Calculated properties

Formula & Space group & System & Functional & Remark & Result & lab value \\
\hline
alpha-MgSO4 & - & - & LAK & - & hole mass (harmonic mean over directions) 2.117 m_e & - \\
TlO4Cl & F-43m, #216 & +3% equibiaxial strain in (001), other strain components zero & LDA & doubtful & hole mass (harmonic mean over directions) 2.323 m_e & - \\
GeSe & - & ultrathin sheet, ε_biax = +6% in plane & GGA-PBEsol & doubtful & hole mass (harmonic mean over directions) 0.449 m_e & - \\
27R-SiC & R3m, #160 & under biaxial strain of +3% in the (0001) plane & GGA-PBEsol & - & hole mass (harmonic mean over directions) 0.520 m_e; energy relative to the unstrained cell 32.32 meV/atom; mean in-plane stress, positive in tension 15.79 GPa & unstrained SiC (α, hexagonal, P63mc): hole mass = 1 m_e \\
MgCdZnO3 & P3m1 & +1% biaxial strain in the (11-20) plane & r²SCAN & - & hole mass (harmonic mean over directions) 1.109 m_e; energy relative to the unstrained cell 1.882 meV/atom; mean in-plane stress, positive in tension 2.911 GPa & - \\
cubic perovskite KMgF3 & Pm-3m & - & r²SCAN & doubtful & hole mass (harmonic mean over directions) 2.531 m_e & - \\
ScAl3O6 & R3, #146 & - & rSCAN & doubtful & hole mass (harmonic mean over directions) 1.058 m_e & - \\
matlockite (PbFCl) & P4/nmm, #129 & under 4 GPa & GGA-PBEsol & - & hole mass (harmonic mean over directions) 0.820 m_e; melting point 1114 K & PbFCl (P4/nmm) at ambient pressure: melting point = 874 K \\
ZnHfO3 & Cm, #8 & - & GGA-PBE & - & hole mass (harmonic mean over directions) 2.868 m_e & - \\
ZrSi3O8 & P-4m2, #115 & - & GGA-PBEsol & doubtful & hole mass (harmonic mean over directions) 1.849 m_e & - \\
MgMn2Se3 & Cmcm & - & GGA-PBEsol & - & hole mass (harmonic mean over directions) 0.305 m_e; largest spin moment on one atom 4.522 μB & - \\
sulvanite-type Cu3TaSe4 & - & uniaxially strained by +2.4% along [111], zero transverse strain & r²SCAN & - & hole mass (harmonic mean over directions) 0.669 m_e; energy relative to the unstrained cell 2.550 meV/atom; uniaxial stress, positive in tension 1.465 GPa & - \\
GeSi2N4 & Imma, #74 & - & GGA-PBEsol & - & hole mass (harmonic mean over directions) 0.685 m_e & - \\
Sc2In2AlN5 & R3m, #160 & - & LDA & - & hole mass (harmonic mean over directions) 0.568 m_e & - \\
Al3Sb2As & I-4m2, #119 & - & GGA-PBE & - & hole mass (harmonic mean over directions) 0.172 m_e; shear modulus (Hill average) 31.66 GPa; Young's modulus (Hill average) 79.50 GPa; elastic constant C11 102.7 GPa; elastic constant C12 21.31 GPa & - \\
GaAlN2 & Pmn2_1, #31 & +1.2% [100] uniaxial strain & GGA-PBE & - & hole mass (harmonic mean over directions) 0.591 m_e; energy relative to the unstrained cell 1.433 meV/atom; uniaxial stress, positive in tension 3.498 GPa & - \\